{"compound": "SiCl4", "space_group": "I-43m", "system": "at 0.5 GPa", "method": "r2SCAN+D3(BJ)", "volume per atom [Å^3/atom]": 29.9}
{"compound": "USi2", "space_group": "I41/amd", "method": "TM", "volume per atom [Å^3/atom]": 17.1, "expt.": "volume 18.14 Å³/atom (diffraction)"}
{"compound": "Ga2TeS", "space_group": "P4/mmm", "system": "P = 1 GPa", "method": "r²SCAN", "volume per atom [Å^3/atom]": 21.4}
{"compound": "Sr2OTe", "space_group": "P4/nmm", "method": "PET-OMAD-S+D3(BJ) (machine-learned potential)", "volume per atom [Å^3/atom]": 25.2}
{"compound": "MnCoTiSi2", "space_group": "I-4m2", "method": "GGA-PBEsol", "volume per atom [Å^3/atom]": 12.9}
{"compound": "PbSnMgTe3", "space_group": "C2/c", "system": "C2 ordering, 71% unlike pairs", "method": "HSE", "volume per atom [Å^3/atom]": 31.0}
{"compound": "CdSb2", "space_group": "I4122", "method": "DFT-LDA", "volume per atom [Å^3/atom]": 29.9}
{"compound": "SnTe2", "space_group": "Pa-3", "system": "+3% biaxial strain parallel to (111)", "method": "PET-OMat-S (machine-learned potential)", "volume per atom [Å^3/atom]": 37.6}
{"compound": "NiPtAg4Cu10", "space_group": "Pm", "system": "under uniaxial strain of -1.5% in the [001] direction", "method": "SevenNet-l3i5 (machine-learned potential)", "volume per atom [Å^3/atom]": 13.7}
{"compound": "W3Mo2N5", "space_group": "Cm", "system": "+1% biaxial strain parallel to (001)", "method": "GGA-PBEsol", "volume per atom [Å^3/atom]": 10.2}
{"compound": "FeCo9Pt2", "space_group": "P3m1", "system": "+3% biaxial strain in the (11-20) plane", "method": "GGA-PBEsol", "volume per atom [Å^3/atom]": 12.0}
{"compound": "Sr2IrPt3In4", "space_group": "P-4m2", "method": "r2SCAN+SOC", "volume per atom [Å^3/atom]": 22.9}
{"compound": "Au2Al", "space_group": "P63/mmc", "method": "MACE-MPA-0 (machine-learned potential)", "volume per atom [Å^3/atom]": 17.0}
{"compound": "Cs3K3As2", "space_group": "R-3m", "method": "SG4", "volume per atom [Å^3/atom]": 50.9}
{"compound": "NbNi2Al8", "space_group": "Immm", "system": "+1.5% biaxial strain parallel to (100)", "method": "r²SCAN", "volume per atom [Å^3/atom]": 15.0}
{"compound": "Ti4MoCo3", "space_group": "P4/mmm", "method": "PET-OMat-S (machine-learned potential)", "volume per atom [Å^3/atom]": 13.9}
{"compound": "K3AsP2", "space_group": "C2/c", "system": "+1.6% uniaxial strain along [100]", "method": "PET-MAD-S 1.6 (machine-learned potential)", "volume per atom [Å^3/atom]": 33.2}
{"compound": "Cu4NpO5", "space_group": "I4/m", "method": "GGA-PBEsol", "volume per atom [Å^3/atom]": 10.5}
{"compound": "LaCoO3", "space_group": "P4/mbm", "method": "MACE-MPA-0 (machine-learned potential)", "volume per atom [Å^3/atom]": 11.9, "expt.": "LaCoO3 (Pm-3m): volume 11.15 Å³/atom (diffraction)"}
{"compound": "GeSi5", "space_group": "P3m1", "system": "+1.2% uniaxial strain along [11-20]", "method": "r²SCAN", "volume per atom [Å^3/atom]": 20.7}
{"compound": "CsGeTaS5", "space_group": "P-1", "system": "P = 2 GPa", "method": "PET-OMat-S (machine-learned potential)", "volume per atom [Å^3/atom]": 25.5}
{"compound": "Co6PtGe4", "space_group": "P3m1", "system": "+3% biaxial strain parallel to (0001)", "method": "r²SCAN", "remark": "doubtful: this method may have relaxed the cell to another structure than the given one", "volume per atom [Å^3/atom]": 13.2}
{"compound": "Sc4GeSe3", "space_group": "P2/c", "system": "-3% biaxial strain parallel to (001)", "method": "GGA-PBEsol", "volume per atom [Å^3/atom]": 19.2}
{"compound": "rock-salt TaC", "space_group": "Fm-3m", "system": "under uniaxial strain of +0.8% in the [110] direction", "method": "BLYP", "volume per atom [Å^3/atom]": 11.7, "expt.": "unstrained TaC (Fm-3m): volume 11.04 Å³/atom (diffraction)"}
{"compound": "CuScF4", "space_group": "P-43m", "system": "P = 4 GPa", "method": "DFT-LDA", "volume per atom [Å^3/atom]": 14.1}
{"compound": "Rb3KCu2Sb2", "space_group": "Pm", "system": "under uniaxial strain of -2.4% in the [100] direction", "method": "r²SCAN", "volume per atom [Å^3/atom]": 35.2}
{"compound": "alpha-Ga4GeO8", "space_group": "C2/m", "system": "-1.5% uniaxial strain along [010]", "method": "GGA-PBEsol", "volume per atom [Å^3/atom]": 10.9, "expt.": "unstrained Ga4GeO8 (C2/m): volume 10.84 Å³/atom (diffraction)"}
{"compound": "CoGe2", "space_group": "Cmce", "method": "r²SCAN", "volume per atom [Å^3/atom]": 14.1}
{"compound": "Ca4Zr3O10", "space_group": "I4/mmm", "method": "r²SCAN", "volume per atom [Å^3/atom]": 14.1}
{"compound": "HgZnSe2", "space_group": "Cm", "system": "-1.5% uniaxial strain along [11-20]", "method": "r²SCAN", "volume per atom [Å^3/atom]": 25.9}
{"compound": "RaAgSF", "space_group": "P4/nmm", "method": "HSE", "volume per atom [Å^3/atom]": 22.5}
{"compound": "Hf3ZrO8", "space_group": "Amm2", "method": "TM", "volume per atom [Å^3/atom]": 11.1}